DFT (r2SCAN) predicts that Ba$_{4}$SiP [#123] (remark: doubtful) has a resistivity at 300 K of 98.5 μΩ cm.
DFT (PBEsol) predicts that CdSnO$_{3}$ [#167] has a lowest optical phonon at the zone centre (negative if imaginary) of -85.28 cm⁻¹.
PBEsol+DMFT gives Fe9ZnCd2 [Cmmm] a largest lasting moment of a d shell in the paramagnet of 1.394 μB, a largest instantaneous moment of a d shell of 2.176 μB and a mass enhancement of the quasiparticles of 3.022.
rVV10 predicts that MoSbBi [#139] (+1.5% biaxial strain in the (001) plane) (remark: doubtful) has a density of states within about 0.2 eV of the Fermi level of 0.588 states/eV per atom.
AFQMC gives B6AsP3Sb2 [P1] a cohesive energy of 4.713 eV/atom.
PET-MAD-S 1.6 (machine-learned potential) gives CdZn$_{4}$Se$_{4}$Te [#44] a shear modulus (Hill average) of 24.68 GPa, a Young's modulus (Hill average) of 64.33 GPa, a Poisson's ratio (Hill average) of 0.303, a longitudinal speed of sound in a polycrystal of 4.010 km/s, a transverse speed of sound in a polycrystal of 2.130 km/s and an elastic Debye temperature of 242.5 K.
hybrid DFT (HSE06) gives HfSn$_{2}$ [#63] (-2.25% biaxial strain in the (001) plane, other dimensions held) a density of states within about 0.2 eV of the Fermi level of 0.262 states/eV per atom, an energy relative to the unstrained cell of 15.36 meV/atom and a mean in-plane stress, positive in tension of -5.141 GPa.
DFT (r2SCAN) gives GaSbO$_{4}$ [#14] a mean distance from the Ga site to its 6 nearest neighbours of 1.991 Å.
DFT (r2SCAN) predicts that BaSrPd$_{2}$Zn$_{2}$ [#164] has a resistivity from phonons at 300 K (in the basal plane) of 11.53 μΩ cm, a resistivity from phonons at 300 K (along c) of 51.10 μΩ cm, an electron-phonon coupling constant λ of 0.267 and an electrons' mean free path at 300 K of 12.63 nm.
DFT (r2SCAN) gives B$_{2}$PAs [#115] (at 8 GPa) a volume of 12.1 Å³/atom.
SG4 predicts that Mg$_{3}$CdTe$_{4}$ [#115] has a volume of 33.5 Å³/atom.
DFT-LDA gives Al$_{5}$P$_{3}$As$_{2}$ [#44] a hole mass (harmonic mean over directions) of 0.333 m_e.
DFT (r2SCAN) predicts that D019 Fe$_{3}$Sn [#194] has a lowest optical phonon at the zone centre (negative if imaginary) of 102.1 cm⁻¹.
r²SCAN+D3(BJ)-ATM predicts that Cd$_{3}$HgS$_{2}$Se$_{2}$ [#160] has a formation energy of -0.66 eV/atom.
DFT (r2SCAN) gives CdAl$_{2}$SeTe$_{3}$ [#1] a lowest optical phonon at the zone centre (negative if imaginary) of 53.61 cm⁻¹, a mean electronic relative permittivity of 6.681 and a long-wavelength refractive index (mean over directions) of 2.585.
DFT (PBEsol) predicts that ZnAl$_{2}$SnN$_{4}$ [#82] has a hole mass (harmonic mean over directions) of 0.515 m_e, a shear modulus (Hill average) of 91.41 GPa, a Young's modulus (Hill average) of 233.6 GPa, an elastic constant C11 of 245.2 GPa and an elastic constant C12 of 143.1 GPa.
DFT (r2SCAN) gives Bi$_{2}$O$_{2}$S [#164] (+1% biaxial strain in the (0001) plane) a theoretical band gap of 1.94 eV.
DFT-LDA predicts that RbNaS [#129] (-1% uniaxial strain along [001]) has a volume of 25.8 Å³/atom. Measurements on unstrained RbNaS (P4/nmm) find a volume of 27.78 Å³/atom (diffraction).
DFT (PBEsol) gives MgCd$_{3}$TeS$_{2}$Se [#6] an electron effective mass of 0.11 m_e.
hybrid DFT (HSE06) predicts that CoGeSi [#216] has a density of states within about 0.2 eV of the Fermi level of 0.290 states/eV per atom and a mean Fermi velocity of 9.222 10⁵ m/s.
rigid-ion Morse (force field) gives BaSr$_{3}$O$_{4}$ [#221] (-1% biaxial strain in the (001) plane) an energy relative to the unstrained cell of 2.053 meV/atom and a mean in-plane stress, positive in tension of -1.874 GPa.
DFT (PBEsol) gives Co$_{2}$FeSi [#225] (+0.75% biaxial strain in the (001) plane) a theoretical band gap of 0.00 eV.
PET-OMat-S (machine-learned potential) predicts that AgPN2 [I-42d] has a lowest optical phonon at the zone centre (negative if imaginary) of 93.10 cm⁻¹, a mean lattice thermal conductivity at 300 K of 10.72 W/(m K), a lattice thermal conductivity across the c axis at 300 K of 10.69 W/(m K), a lattice thermal conductivity along the c axis at 300 K of 10.78 W/(m K) and a mean lattice thermal conductivity at 300 K with a single isotope of each element of 10.77 W/(m K).
r²SCAN+SOC gives Cd2LaS3 [P-3m1] a density of states within about 0.2 eV of the Fermi level of 0.403 states/eV per atom.
DFT (r2SCAN) predicts that Cu3Au-type Ni$_{3}$Sn has a density of states within about 0.4 eV of the Fermi level of 0.765 states/eV per atom.
hybrid DFT (HSE06) gives Ga$_{3}$AlBP$_{5}$ [#44] (on the lattice of Ga3AlBAs5) a theoretical band gap of 1.66 eV.
HSE03 predicts that Rb2BaPtO4 [I-4m2] (remark: doubtful) has a theoretical smallest direct gap of 0.385 eV.
r²SCAN+SOC predicts that In5P2AsNSb [Cm] has a density of states within about 0.4 eV of the Fermi level of 0.057 states/eV per atom.
DFT (r2SCAN) gives CuO [#131] a lattice constant a of 2.893 Å, a lattice constant c of 5.126 Å, a density of 6.156 g/cm³, a mean distance to the nearest neighbour of 1.933 Å, a shortest distance from O to its first shell of neighbours of 1.933 Å and a longest distance from O to its first shell of neighbours of 1.933 Å. When CuO (C2/c) is measured, the density is 6.4 g/cm³ (293 to 298 K).
hybrid DFT (HSE06) gives CuIn$_{3}$P$_{2}$S$_{2}$ [#115] a theoretical smallest direct gap of 1.083 eV and a hole mass (harmonic mean over directions) of 0.377 m_e.
TASK predicts that ScBS3 [C2/m] has an electron effective mass of 1.38 m_e.
DFT (PBEsol) predicts that LiTiPdAl [F-43m] has an elastic constant C44 of 112.6 GPa, a Poisson's ratio (Hill average) of 0.246, a longitudinal speed of sound in a polycrystal of 6.427 km/s, a transverse speed of sound in a polycrystal of 3.731 km/s and an elastic Debye temperature of 510.0 K.